Calculated properties

## Fe11Lu3C4 (P6/mmm)
PBE results
lattice constant a: 5.032 Å
lattice constant c: 9.482 Å

## L10 FePt, (110)-plane biaxial strain: -1.5%
PBEsol results
remark: not the ground state
lattice constant a: 2.704 Å
lattice constant c: 3.596 Å
density: 15.86 g/cm³
mean distance to the nearest neighbour: 2.602 Å
shortest distance from Fe to its first shell of neighbours: 2.602 Å
longest distance from Fe to its first shell of neighbours: 2.704 Å
observed: unstrained FePt (CuAu type (L1_0), P4/mmm): a = 2.719, c = 3.722 Å (primitive tetragonal cell, c/a = 1.369); unstrained FePt (tetraferroplatinum, tetragonal, P4/mmm): density = 15.16 g/cm³

## hcp Pt (P63/mmc), (0001)-plane biaxial strain: +3%
PBEsol results
lattice constant a: 2.810 Å
lattice constant c: 4.526 Å
density: 20.94 g/cm³
mean distance to the nearest neighbour: 2.784 Å
shortest distance from Pt to its first shell of neighbours: 2.784 Å
longest distance from Pt to its first shell of neighbours: 2.810 Å
observed: unstrained Pt (fcc, Fm-3m): density = 21.4 g/cm³ (293 K)

## GaInAsSb (Pmm2)
PBEsol results
lattice constant a: 4.286 Å
lattice constant b: 4.323 Å
lattice constant c: 6.131 Å
density: 5.573 g/cm³
mean distance to the nearest neighbour: 2.582 Å

## NaH2AlCO5 (Imma), -2% uniaxial strain along [001]
PBEsol results
lattice constant a: 5.600 Å
lattice constant b: 6.836 Å
lattice constant c: 10.06 Å
density: 2.482 g/cm³
mean distance to the nearest neighbour: 1.337 Å
shortest distance from Na to its first shell of neighbours: 2.316 Å
observed: NaH2AlCO5 (Imma): a = 5.585, b = 6.759, c = 10.425 Å (diffraction, on the paper's own axes); unstrained NaH2AlCO5 (dawsonite, Imma): density = 2.44 g/cm³ (specific gravity)

## ZnCd2STe2 (Imm2), (001)-plane biaxial strain: -1%
LDA results
lattice constant a: 4.191 Å
lattice constant b: 4.251 Å
lattice constant c: 18.32 Å
density: 5.878 g/cm³
mean distance to the nearest neighbour: 2.553 Å
shortest distance from Cd to its first shell of neighbours: 2.522 Å

## SnGe3Si2N8 (Pm)
PBE results
lattice constant a: 7.967 Å
lattice constant b: 3.111 Å
lattice constant c: 8.075 Å
density: 4.740 g/cm³
mean distance to the nearest neighbour: 1.817 Å
β of the conventional cell: 117.9 °

## Sc3CoC4 (Immm)
PBE results
lattice constant a: 3.427 Å
lattice constant b: 4.337 Å
lattice constant c: 11.96 Å
density: 4.519 g/cm³
mean distance to the nearest neighbour: 1.873 Å
shortest distance from Co to its first shell of neighbours: 2.065 Å
observed: a = 3.397, b = 4.374, c = 11.997 Å (orthorhombic high-temperature phase, 300 K, synchrotron powder XRD, on the paper's own axes)

## Ga2In3P3As2 (R3m)
PBEsol results
lattice constant a: 4.092 Å
lattice constant c: 50.30 Å
density: 4.963 g/cm³
mean distance to the nearest neighbour: 2.455 Å

## TiScN2 (P4/mmm), P4/mmm configuration, 22% heteroatomic pairs
PBE results
lattice constant a: 3.096 Å
lattice constant c: 13.12 Å
density: 4.787 g/cm³
mean distance to the nearest neighbour: 2.135 Å

## SnSiO4 (Cmmm), at 8 GPa
PBE results
lattice constant a: 6.255 Å
lattice constant b: 6.412 Å
lattice constant c: 2.951 Å
density: 5.914 g/cm³
mean distance to the nearest neighbour: 1.833 Å
shortest distance from Sn to its first shell of neighbours: 2.018 Å

## HfSeO4 (P2/m), at 7.5 GPa
PBEsol results
lattice constant a: 4.721 Å
lattice constant b: 3.158 Å
lattice constant c: 4.696 Å
density: 7.625 g/cm³
mean distance to the nearest neighbour: 2.014 Å
mean distance from the Hf site to its 6 nearest neighbours: 2.061 Å